HLE17 gives Zn<sub>3</sub>In<sub>2</sub>O<sub>6</sub> (R3m, No. 160) (-1.5% (0001) biaxial strain) a calculated direct gap E<sub>g</sub>,dir of 1.995 eV. Experiment gives unstrained Zn3In2O6 (lamellar, wurtzite-type ZnO slabs interspersed with InO3 lamella, R-3m) a band gap of 2.6 eV. MACE-MPA-0 (machine-learned potential) predicts that Hf<sub>4</sub>GaPb (I422, No. 97) has a formation enthalpy of -0.15 eV/atom. LDA predicts that Ta<sub>4</sub>Ru<sub>3</sub>Al (P4/mmm, No. 123) has a calculated energy band gap of 0.00 eV. GGA-PBEsol gives Y<sub>2</sub>Sc<sub>2</sub>InN<sub>5</sub> (R3m, No. 160) (remark: doubtful) a mean electronic dielectric constant ε<sub>∞</sub> of 10.62, an average κ<sub>L</sub> at 300 K of 8.108 W/(m·K), a phonon thermal conductivity perpendicular to the c-axis at 300 K of 9.279 W/(m·K), a κ<sub>L</sub> along the c axis at 300 K of 5.765 W/(m·K), an orientation-averaged phonon thermal conductivity at 300 K for isotopically pure material of 8.112 W/(m·K) and a directionally averaged long-wavelength refractive index of 3.259. HSE06 gives Cd<sub>4</sub>Zn<sub>2</sub>Se<sub>2</sub>Te<sub>3</sub>S (P1, No. 1) a mean interatomic distance between sulfur and its 4 nearest neighbouring atoms of 2.527 angstrom. MACE-MPA-0 (machine-learned potential) gives Y<sub>2</sub>Sc<sub>3</sub>AgSe<sub>8</sub> (R3m, No. 160) a formation enthalpy of -1.56 eV/atom. GGA-PBEsol predicts that AgTeF<sub>6</sub> (Fm-3m, No. 225) has a D(E) averaged from about 0.2 eV below to about 0.2 eV above E<sub>F</sub> of 0.161 states/eV per atom. HSE06+D3(BJ) predicts that Ag<sub>2</sub>Ga<sub>2</sub>SSe<sub>3</sub> (R3m, No. 160) has a D(E) averaged from about 0.2 eV below to about 0.2 eV above E<sub>F</sub> of 0.623 states/eV per atom. r²SCAN predicts that CaY<sub>3</sub>Pt<sub>4</sub>Zn<sub>2</sub> (C2, No. 5) (fixed CaY<sub>3</sub>Pt<sub>4</sub>Cd<sub>2</sub> cell) has a D(E) averaged from about 0.2 eV below to about 0.2 eV above E<sub>F</sub> of 0.505 states/eV per atom. r²SCAN predicts that HfCu<sub>3</sub>S<sub>4</sub> (P-43m, No. 215) has a D(E) averaged from about 0.2 eV below to about 0.2 eV above E<sub>F</sub> of 1.026 states/eV per atom. GGA-PBEsol gives rock-salt ZnO (Fm-3m, No. 225) (+1% [001] uniaxial strain) (remark: without LO-TO splitting) a highest-frequency Γ mode without LO–TO splitting of 249 cm^-1. Measurements on ZnO (P63mc) find a highest zone-centre phonon of 552 cm⁻¹ (the silent B1 mode, at 10 K, by inelastic neutron scattering, on a single crystal). GGA-PBEsol predicts that Ca<sub>2</sub>MgSe<sub>3</sub> (Cc, No. 9) has a lowest q = 0 optical phonon frequency ν<sub>opt</sub> (minus sign if imaginary) of 32.04 cm^-1, a mean electronic dielectric constant ε<sub>∞</sub> of 4.260 and a directionally averaged long-wavelength refractive index of 2.064. AM05 predicts that L12 MnPt<sub>3</sub> (Pm-3m, No. 221) (+2% (111) biaxial strain) has a calculated energy band gap of 0.00 eV. GGA-PBEsol predicts that LaPdCu<sub>4</sub> (Cmmm, No. 65) has a lowest q = 0 optical phonon frequency ν<sub>opt</sub> (minus sign if imaginary) of 57.60 cm^-1. v2-sregTM gives YGa<sub>3</sub>N<sub>4</sub> (I-42m, No. 121) (fixed InGa<sub>3</sub>N<sub>4</sub> cell) a calculated energy band gap of 2.00 eV. GGA-PBEsol gives Ba2SbH (P4/nmm) a volume per atom of 30.8 A^3/atom. r²SCAN+D3(BJ) gives InBiSb<sub>2</sub>Se<sub>2</sub>Te<sub>4</sub> (Pm, No. 6) a volume per atom of 30.8 A^3/atom. AM05 gives sulvanite-type Cu<sub>3</sub>VTe<sub>4</sub> a formation enthalpy of -0.07 eV/atom. HISS gives Hf2MoCN2 (Imm2, orthorhombic) a D(E) averaged from about 0.2 eV below to about 0.2 eV above E<sub>F</sub> of 0.274 states/eV per atom. PET-OMat-S (machine-learned potential) gives CaAgIn<sub>5</sub> (P4/mmm, No. 123) a Voigt–Reuss–Hill shear modulus of 14.97 GPa, a modulus of elasticity (Hill average) of 39.59 GPa, an elastic stiffness coefficient c<sub>11</sub> of 60.70 GPa, an elastic stiffness coefficient c<sub>12</sub> of 20.18 GPa, an elastic stiffness coefficient c<sub>13</sub> of 28.82 GPa and an elastic stiffness coefficient c<sub>33</sub> of 57.17 GPa. MACE-MPA-0 (machine-learned potential) predicts that La<sub>2</sub>OCl (R-3m, No. 166) has an elastic stiffness coefficient c<sub>44</sub> of 44.65 GPa, a ν<sub>H</sub> of 0.278, a v<sub>L</sub> (polycrystal) of 4.375 km/s, a polycrystalline transverse sound velocity of 2.426 km/s and a Θ<sub>D</sub> (elastic) of 291.4 K. r²SCAN+D3(BJ)-ATM gives Hg<sub>7</sub>Cu (Fmmm, No. 69) a D(E) averaged from about 0.2 eV below to about 0.2 eV above E<sub>F</sub> of 0.335 states/eV per atom. HSE06+D3(BJ) predicts that H<sub>2</sub>Hg<sub>2</sub>O<sub>3</sub> (P-3m1, No. 164) has a formation enthalpy of -0.48 eV/atom. HSE06 predicts that Cd<sub>2</sub>Zn (C2/m, No. 12) has a lowest q = 0 optical phonon frequency ν<sub>opt</sub> (minus sign if imaginary) of 41.32 cm^-1.